{"compound": "ordered Hf0.4Zr0.2Ti0.4N", "space_group": "#160", "method": "PET-OMat-S (machine-learned potential)", "bulk elastic modulus [GPa]": 252}
{"compound": "ordered FeGe1.5Si0.5", "space_group": "#42", "method": "PET-OMat-S (machine-learned potential)", "bulk elastic modulus [GPa]": 128}
{"compound": "AlGa2PAs2", "space_group": "#119", "method": "PET-OMAD-S+D3(BJ) (machine-learned potential)", "bulk elastic modulus [GPa]": 76}
{"compound": "AgScI4", "space_group": "#10", "method": "PBE+D3(BJ)", "bulk elastic modulus [GPa]": 17}
{"compound": "ordered Ge1.5Sn1.5N4", "space_group": "#174", "method": "PET-OMat-S (machine-learned potential)", "bulk elastic modulus [GPa]": 94}
{"compound": "Mo", "method": "CHGNet 0.3.0 (machine-learned potential)", "bulk elastic modulus [GPa]": 292, "experimental value": "bulk modulus = 272 GPa (body-centred cubic, XRD in diamond-anvil cell)"}
{"compound": "AlGa2YN4", "space_group": "#6", "method": "PET-OMAD-S (machine-learned potential)", "bulk elastic modulus [GPa]": 156}
{"compound": "Pt6GeSi2", "space_group": "#157", "method": "MACE-MPA-0 (machine-learned potential)", "bulk elastic modulus [GPa]": 180}
{"compound": "ordered Na0.5Li0.5YTe2", "space_group": "#8", "method": "SevenNet-l3i5 (machine-learned potential)", "bulk elastic modulus [GPa]": 23}
{"compound": "cubic GeS", "space_group": "#225", "method": "PBEsol", "bulk elastic modulus [GPa]": 72, "experimental value": "GeS (alpha-SnS type, Pnma): bulk modulus = 40.7 GPa"}
{"compound": "CrCd2O4", "space_group": "#139", "method": "PET-OMat-S (machine-learned potential)", "bulk elastic modulus [GPa]": 150}
{"compound": "ScCaSi", "space_group": "#129", "method": "MACE-MPA-0 (machine-learned potential)", "bulk elastic modulus [GPa]": 46}
{"compound": "ordered Al2BiAs0.5Sb0.5", "space_group": "#111", "method": "LDA", "bulk elastic modulus [GPa]": 55}
{"compound": "MgCu2-type Zn2Zr", "method": "PBE", "bulk elastic modulus [GPa]": 105}
{"compound": "AlYO3", "space_group": "#9", "method": "MACE-MPA-0 (machine-learned potential)", "bulk elastic modulus [GPa]": 70, "experimental value": "AlYO3 (Pnma): bulk modulus = 192 GPa (isothermal equation of state from diffraction to 8.8 GPa)"}
{"compound": "Mg5Hg2S6Te", "space_group": "#160", "method": "PET-OMat-S (machine-learned potential)", "bulk elastic modulus [GPa]": 49}